First-principles data

- Ni7Pt4Ir in P-3m1: TM formation energy per atom 0.0 eV/atom
- Zn5SeTe4 in I-4m2: r²SCAN formation energy per atom -0.6 eV/atom
- ordered Cd0.5Hg0.5S0.25Te0.75 in Cm: GGA-PBEsol formation energy per atom -0.3 eV/atom
- SnAl2SrBa2O9 in P-3m1: MACE-MPA-0 (machine-learned potential) formation energy per atom -2.6 eV/atom
- MnS2 in P63mc: MS1 (remark: doubtful: it includes the strain energy of another functional's geometry) formation energy per atom -0.7 eV/atom; vs experimental value: MnS2 (Pa-3): formation enthalpy -224 kJ/mol (298 K)
- NbZrCN in P4mm: GGA-PBEsol formation energy per atom -1.2 eV/atom
- Pt4Pd2Y2Si in C2/m: AM05 (remark: doubtful: it includes the strain energy of another functional's geometry) formation energy per atom -1.0 eV/atom
- TiSi3O8 in P3m1: GGA-PBEsol formation energy per atom -2.9 eV/atom
- Mn2Fe2Co3 in I4/mmm: GGA-PBEsol formation energy per atom 0.1 eV/atom
- Al3RuTi2 in P6_3/mmc: r²SCAN formation energy per atom -0.6 eV/atom
- Sn3Au3K in Pmmn: LDA formation energy per atom -0.3 eV/atom
- GaAg2PdF6 in P-1: SevenNet-l3i5 (machine-learned potential) formation energy per atom -1.6 eV/atom
- NbScHfB6 in P-6m2: OFR2 formation energy per atom -1.0 eV/atom
- Au3K3As2 in R-3m: GGA-PBEsol formation energy per atom -0.4 eV/atom
- AgCu3Ge2S6 in P1: BEEF-vdW (remark: doubtful: it includes the strain energy of another functional's geometry) formation energy per atom -0.3 eV/atom
- K2LiAgTiS4 in P1: GGA-PBEsol formation energy per atom -1.1 eV/atom
- Nb2BaNaO6 in P4/mmm: HSE formation energy per atom -2.7 eV/atom
- InAl7Pd2Ce in Cm: GGA-PBEsol formation energy per atom -0.5 eV/atom
- MgIn2P2 in P63/mmc: HSE (remark: doubtful: it includes the strain energy of another functional's geometry) formation energy per atom -0.4 eV/atom
- Zn2Ni3W in P4/mmm: vdW-DF-cx (remark: doubtful: it includes the strain energy of another functional's geometry) formation energy per atom -0.2 eV/atom
- MnGeSe4 in P2/m: r2SCAN+rVV10 formation energy per atom -0.4 eV/atom
- NbMo2TiTe8 in Pmm2: mBEEF (remark: doubtful: it includes the strain energy of another functional's geometry) formation energy per atom -0.4 eV/atom
- Fe4NiAl5 in P4/mmm: GGA-PBEsol formation energy per atom -0.4 eV/atom
- W3Mo3Al2 in Pmm2: r2SCAN+SOC formation energy per atom -0.2 eV/atom
- Al2Ga4P4SbAs in Cmmm: r2SCAN-L formation energy per atom 0.0 eV/atom
- Zr2Ni7 in C2/m: SOGGA (remark: doubtful: it includes the strain energy of another functional's geometry) formation energy per atom -0.4 eV/atom; vs experimental value: formation enthalpy -365.4 kJ/mol (298 K, direct synthesis calorimetry)
- GaScRbF7 in Amm2: GGA-PBEsol formation energy per atom -3.2 eV/atom
- Pd3Pt3Mo in P6_3/m: vdW-DF-cx (remark: doubtful: it includes the strain energy of another functional's geometry) formation energy per atom -0.2 eV/atom
- BiAu5S4 in P-1: GGA-PBEsol formation energy per atom 0.0 eV/atom
- RuLa5Se4 in I4/m: rMS-RPBEl (remark: doubtful: it includes the strain energy of another functional's geometry) formation energy per atom -1.6 eV/atom
- ordered Hg0.4Zn0.1Cd0.5S0.6Te0.4 in Cm: r²SCAN formation energy per atom -0.5 eV/atom
- ordered Ga0.2Al0.8Sb in I-4m2: GGA-PBEsol formation energy per atom -0.1 eV/atom